Simulation summary

Ba2CaWO6 in Fm-3m, -1.6% biaxial strain in the (001) plane by PET-MAD-S 1.6 (machine-learned potential) => average volume per atom 14 Å³/atom; vs lab value: unstrained Ba2CaWO6 (I4/m): volume 14.76 Å³/atom (diffraction)